Calculated properties

r2SCAN predicts that TaTiSi2 (Cmmm) has an average volume per atom of 15 Å³ per atom. PBEsol predicts that WMoO6 (P2_1) (-1% biaxial strain in the (001) plane) has an average volume per atom of 14 Å³ per atom. PBEsol gives LiZnN (P21/c) an average volume per atom of 11 Å³ per atom. Experimentally, LiZnN (F-43m) has a volume of 9.67 Å³/atom (diffraction). PET-MAD-S 1.6 (machine-learned potential) predicts that ZrZn3 (Fm-3m) has an average volume per atom of 16 Å³ per atom. LDA gives Mg2PI (P3m1) an average volume per atom of 29 Å³ per atom. MACE-MPA-0 (machine-learned potential) predicts that ScFeBC (P4mm) has an average volume per atom of 11 Å³ per atom. MACE-MPA-0 (machine-learned potential) predicts that Sr3CaPtO6 (R-3c) has an average volume per atom of 15 Å³ per atom. PET-OMAD-S (machine-learned potential) gives SbGaS2Te (Imm2) (at 4 GPa) an average volume per atom of 25 Å³ per atom. PBE gives WNb2C3 (P-3m1) (at 2.5 GPa) an average volume per atom of 11 Å³ per atom. RPBE gives PbCdSeTe (R3m) an average volume per atom of 30 Å³ per atom. SevenNet-0 (machine-learned potential) predicts that Ni3AgCu2Bi2 (Pmm2) (-1.6% uniaxial strain along [010]) (remark: doubtful: it relaxed to a cell whose proportions differ from the given one's by over 8%) has an average volume per atom of 17 Å³ per atom. GFN1-xTB (tight binding) predicts that W2MoReS8 (Pmm2) (+0.75% biaxial strain in the (010) plane) (remark: doubtful: it relaxed to a cell whose proportions differ from the given one's by over 8%) has an average volume per atom of 17 Å³ per atom.